{"formula": "Ca5Si2N6", "sg": "C2/m", "xc": "r²SCAN", "mass density [g/cm³]": 3.08, "decomposition energy (negative if stable) [meV atom⁻¹]": -30, "atomization energy per atom [eV per atom]": 5.08}
{"formula": "ZnInGaGeN4", "sg": "I-4", "xc": "HSE06", "E_f [eV per atom]": -0.2}
{"formula": "CaLaTi2O5N", "sg": "Pc", "xc": "r²SCAN", "G [GPa]": 100, "elastic modulus (E) [GPa]": 254}
{"formula": "Bi2MnTiO6", "sg": "P21", "xc": "r²SCAN", "cell volume per atom [Å³/atom]": 14}
{"formula": "RbAu", "sg": "Pm-3m", "xc": "G0W0@r2SCAN", "theoretical Eg,dir − Eg (G0W0, no excitonic effects) [eV]": 1.54}
{"formula": "Be10O7N2", "sg": "P3m1", "xc": "DD-RSH-CAM", "theoretical electronic band gap [eV]": 6.6}
{"formula": "Tb3Al", "sg": "Pm-3m", "xc": "PBEsol", "bulk elastic modulus [GPa]": 54}
{"formula": "Ag2HgSnTe3S", "sg": "Cm", "xc": "r2SCAN+rVV10", "E_f [eV per atom]": -0.2}
{"formula": "InSbTe", "sg": "Pnma", "case": "temperature: 600, bands: hse06, carriers: electrons, doping: 19", "xc": "strained cells' stresses (r2SCAN)", "longitudinal elastic constant supplied to AMSET [GPa]": 39}
{"formula": "CoAsO4", "sg": "Cmmm", "xc": "r²SCAN", "total magnetic moment per atom [μB/atom]": 0.0}
{"formula": "NiO2", "sg": "Fd-3m", "case": "temperature: 300", "xc": "Boltzmann equation in r2SCAN+U", "r2SCAN+U direction-averaged lattice thermal conductivity κL at 300 K [W m⁻¹ K⁻¹]": 96.0, "smallest principal value of the lattice thermal conductivity tensor at 300 K from the Boltzmann transport equation with r²SCAN+U [W m⁻¹ K⁻¹]": 95.99, "r2SCAN+U Boltzmann-transport phonon thermal conductivity anisotropy factor (highest/lowest direction) at T = 300 K": 1.00, "average frequency-normalised phonon broadening at 300 K from r2SCAN+U Boltzmann transport calculations [%]": 0.16, "wave-like tunneling fraction of the lattice thermal conductivity at 300 K from the Boltzmann transport equation with r2SCAN+U [%]": 0.61}
{"formula": "BeGaBO4", "sg": "R3", "xc": "a learned potential, Reuss's bound at 300 K, on a structure that the potential relaxed and DFT didn't", "KR (300 K, MLIP) [GPa]": 201.7}
{"formula": "chalcopyrite CdSnP2", "sg": "I-42d", "experiment": "band gap 1.17 eV", "xc": "HSE06", "theoretical direct gap Eg^dir [eV]": 1.14}
{"formula": "Nb2Co2InBi", "sg": "I-42d", "xc": "r2SCAN+rVV10", "E_f [eV per atom]": -0.1}
{"formula": "SrCrF5", "sg": "C2/c", "case": "temperature: 300", "xc": "HSE06", "four-phonon scattering fraction for heat-carrying phonons at 300 K (BTE, HSE06) [%]": 28.1, "phonon mean-free-path at a normalised accumulated thermal conductivity of 0.5 at 300 K (Peierls–Boltzmann equation, HSE06) [nm]": 6.1}
{"formula": "Li2BeF4", "sg": "Cmcm", "experiment": "Li2BeF4 (R-3): formation enthalpy -3.365 eV/atom (298 K, Kubaschewski's thermochemical tables)", "xc": "r²SCAN", "E_f [eV per atom]": -3.3}